Calculated properties

Crystal; Symmetry; System; Functional; Result; expt.
NaLaSn2O6; P4/mmm; -; GGA-PBEsol; mean atomic volume 13.2 Å3/atom; -
AlNTi₂; No. 194; -; GGA-PBE; mean atomic volume 13.2 Å3/atom; -
GeSSe; No. 156; -; PET-MAD-S 1.6+D3(BJ) (machine-learned potential); "second-order elastic constant C44 8.42 GPa; largest normal-mode wavenumber at the simulation cell's Brillouin-zone center 362.0 cm⁻¹; polycrystalline Poisson's ratio ν (Hill average) 0.287"; -
zinc-blende Si₀.₅Ge₀.₅; -; 1 + 1 superlattice; GGA-PBEsol; "ρ 3.940 g/cm^3; average nearest-neighbour interatomic distance 2.398 Å; unit-cell edge length a 5.537 Å; average bond length from Si to its 4 closest atoms 2.398 Å; average bond length from Ge to its 4 closest atoms 2.398 Å"; -
GeMoSi; No. 107; -; SevenNet-l3i5 (machine-learned potential); "Voigt–Reuss–Hill shear modulus 84.82 GPa; Young's modulus (Voigt–Reuss–Hill average) 223.1 GPa; second-order elastic constant C11 276.8 GPa; second-order elastic constant C12 211.2 GPa; second-order elastic constant C13 104.9 GPa; second-order elastic constant C33 418.4 GPa"; -
BiHfZn; No. 59; 2 + 2 superlattice; LAK; theoretical energy gap 0.00 eV; -
hafnium diselenide; -; 2D sheet, two layers, parallel, Se over a deeper Se; HSE06+D3(BJ)-ATM; theoretical minimum vertical band gap 2.202 eV; -
L10 FeNi; -; -; GGA-PBE; "mean density of states in a window of roughly ±0.4 eV centred on EF 0.773 states/eV per atom; spin polarization near EF -42.01 %; largest single-site spin moment (m_max) 2.631 Bohr magnetons"; FeNi (alloy, Fm-3m): ordered moment 2.6 μB (for Fe, neutron diffuse scattering)